Crystal & Symmetry & System & Theory & Remark & Result & experiment \\
\hline
PtPd₂Al & P4/mmm & at the lattice parameters of PtPd₂In & r2SCAN & - & density of electronic states g(E) within roughly 0.2 eV on either side of the Fermi level 0.781 states/eV per atom; ⟨vF⟩ 3.733 10⁵ m/s & - \\
MoInZn₂ & P4/mmm & - & mBEEF & - & density of electronic states g(E) within roughly 0.2 eV on either side of the Fermi level 0.543 states/eV per atom & - \\
TaCo₂Ga & Fm3̄m & - & v2-sregTM & - & density of electronic states g(E) within roughly 0.2 eV on either side of the Fermi level 0.214 states/eV per atom; ⟨vF⟩ 4.537 10⁵ m/s; spin polarisation of the electronic states near the Fermi level 99.97 %; largest single-site spin moment (m_max) 1.064 Bohr magnetons & - \\
V₄CN₃ & Pmm2 & at the lattice parameters of Ta₄CN₃ & mBEEF & - & density of electronic states g(E) within roughly 0.2 eV on either side of the Fermi level 0.766 states/eV per atom & - \\
Hf₄CuGeC₂ & P6̄m2 & - & r2SCAN & doubtful: the average over energy may be far from the value at the Fermi level itself, and can even change the other way & density of electronic states g(E) within roughly 0.2 eV on either side of the Fermi level 0.444 states/eV per atom & - \\
Zr2Bi & I4/mmm & - & rMS-RPBEl & - & density of electronic states g(E) within roughly 0.2 eV on either side of the Fermi level 0.766 states/eV per atom & - \\
Hf₂ZrRh & P4/mmm & ε_[110] = +0.8%, uniaxial & optB88-vdW & - & density of electronic states g(E) within roughly 0.2 eV on either side of the Fermi level 0.940 states/eV per atom; ⟨vF⟩ 3.511 10⁵ m/s; strain energy 0.511 meV/atom; uniaxial normal stress (compression negative) 1.010 GPa & - \\
CuNi2Co3 & P4/mmm & - & r2SCAN & - & density of electronic states g(E) within roughly 0.2 eV on either side of the Fermi level 0.574 states/eV per atom; spin polarisation of the electronic states near the Fermi level -56.41 %; largest single-site spin moment (m_max) 1.991 Bohr magnetons & - \\
Mo₃Au₂ & I4/mmm & - & HSE06 & - & density of electronic states g(E) within roughly 0.2 eV on either side of the Fermi level 0.439 states/eV per atom; Hill shear modulus 78.12 GPa; E_VRH 206.3 GPa; elastic stiffness c11 256.7 GPa; elastic stiffness c12 185.5 GPa; elastic stiffness c13 137.6 GPa & - \\
HfTaGaC & P3̄m1 & - & OFR2 & - & density of electronic states g(E) within roughly 0.2 eV on either side of the Fermi level 0.292 states/eV per atom & - \\
BaAlF₆ & Fm3̄m & - & TPSS & - & density of electronic states g(E) within roughly 0.2 eV on either side of the Fermi level 1.863 states/eV per atom & - \\
Ti2Nb3N5 & P-6m2 & - & r2SCAN & - & density of electronic states g(E) within roughly 0.2 eV on either side of the Fermi level 0.207 states/eV per atom; spin polarisation of the electronic states near the Fermi level -38.00 %; largest single-site spin moment (m_max) 0.583 Bohr magnetons & - \\
BaTiAs₂ & P6₃/mmc & (0001) in-plane biaxial strain of +3.6%, no out-of-plane cell relaxation & HISS & - & density of electronic states g(E) within roughly 0.2 eV on either side of the Fermi level 0.106 states/eV per atom; strain energy 26.95 meV/atom; direction-averaged in-plane stress σip (positive for tension) 4.695 GPa & - \\
AgAu4Sn & F-43m & - & optB86b-vdW & - & density of electronic states g(E) within roughly 0.2 eV on either side of the Fermi level 0.564 states/eV per atom & - \\
Hf₂Ti₂CN & Cmmm & - & optB88-vdW & - & density of electronic states g(E) within roughly 0.2 eV on either side of the Fermi level 0.548 states/eV per atom & - \\
Fe₃Ge & Fm3̄m & ε_[111] = +1.2%, uniaxial & r²SCAN+rVV10 & - & density of electronic states g(E) within roughly 0.2 eV on either side of the Fermi level 0.773 states/eV per atom; ⟨vF⟩ 3.620 10⁵ m/s; spin polarisation of the electronic states near the Fermi level -50.41 %; largest single-site spin moment (m_max) 2.701 Bohr magnetons; strain energy 1.164 meV/atom; uniaxial normal stress (compression negative) 2.778 GPa & unstrained Fe3Ge (Pm-3m): ordered moment 2.2 μB (for Fe, by magnetisation measurements) \\